Compound & Symmetry & System & Functional & Remark & ω$_{max}$(Γ) [1/cm] & observed \\
\hline
Cs$_2$PdF$_3$Cl & Amm2, orthorhombic & - & DFT (PBEsol) & without LO-TO splitting & 504 & - \\
VPt & P4/mmm & - & optB88-vdW & without LO-TO splitting & 222 & - \\
Cs$_2$HfF$_6$ & P-3m1, trigonal & cell parameters taken from Fr$_2$HfF$_6$ & r2SCAN meta-GGA & without LO-TO splitting & 573 & - \\
Pb$_4$ZnCuO$_6$ & C2/m, monoclinic & cell parameters taken from Ba$_4$ZnCuO$_6$ & r2SCAN meta-GGA & without LO-TO splitting & 663 & - \\
AgF & P6$_3$/mmc, hexagonal & - & HSE06 hybrid DFT & doubtful: it relaxed to a cell whose proportions differ from the given one's by over 8%; without LO-TO splitting & 321 & - \\
BaLaCu$_2$As$_2$ & P-3m1, trigonal & - & PET-OMat-S (machine-learned potential) & without LO-TO splitting & 203 & - \\
GaCl & Cmcm, orthorhombic & +0.8% [001] uniaxial strain & PET-OMat-S+D3(BJ) (machine-learned potential) & doubtful: it relaxed to a cell whose proportions differ from the given one's by over 8%; without LO-TO splitting & 312 & - \\
AlGa$_3$TiO$_8$ & Cm, monoclinic & at 5 gigapascals & DFT (PBEsol) & without LO-TO splitting & 818 & - \\
SiS$_2$ & C222$_1$, orthorhombic & - & r2SCAN+D4 & without LO-TO splitting & 569 & SiS2 (bulk chain structure of edge-sharing tetrahedra, Ibam): highest zone-centre phonon 630 cm⁻¹ (Raman) \\
α-V$_2$O$_5$ & Pmmn, orthorhombic & - & DFT (PBEsol) & without LO-TO splitting & 1032 & highest zone-centre phonon 996 cm⁻¹ (layered V2O5 (PDF 41-1426), powder, operando Raman spectroscopy) \\
Mg4Au4Cd3Ga & P-43m & - & MACE-MPA-0 (machine-learned potential) & without LO-TO splitting & 202 & - \\
Y$_2$SnS & R-3m, rhombohedral & - & DFT-LDA & without LO-TO splitting & 331 & - \\
Ti$_2$TaC$_2$ & C2/c, monoclinic & - & DFT (PBEsol) & without LO-TO splitting & 692 & - \\
Ni$_2$Sn$_3$ & P-3m1, trigonal & - & r2SCAN meta-GGA & without LO-TO splitting & 178 & - \\
CaCd$_2$ZnS$_4$ & R3m, rhombohedral & - & HISS & without LO-TO splitting & 355 & - \\
TeO$_3$ & R-3c, rhombohedral & - & DFT (PBEsol) & without LO-TO splitting & 797 & - \\
4H hexagonal Ag & - & - & DFT (PBEsol) & without LO-TO splitting & 180 & - \\
YPd$_3$P & I4mm, tetragonal & - & r2SCAN meta-GGA & without LO-TO splitting & 400 & - \\
Mg$_6$Hf$_2$ZrIn$_3$ & C2/m, monoclinic & - & MACE-MPA-0 (machine-learned potential) & without LO-TO splitting & 249 & - \\
MgGdPtGe$_2$ & I-4m2, tetragonal & - & DFT (PBEsol) & without LO-TO splitting & 310 & - \\
B$_2$PSb & R3m, rhombohedral & +3% (0001) biaxial strain & DFT (PBEsol) & without LO-TO splitting & 745 & - \\
Hf3TiIn & Imm2 & +2% uniaxial strain along [100] & r2SCAN meta-GGA & without LO-TO splitting & 222 & - \\
Mg$_2$Sn$_2$P$_3$As & C2, monoclinic & +1.5% (001) biaxial strain & DFT (PBEsol) & without LO-TO splitting & 346 & - \\
LiTaO$_2$ & P6$_3$/mmc, hexagonal & - & DFT (PBEsol) & without LO-TO splitting & 682 & - \\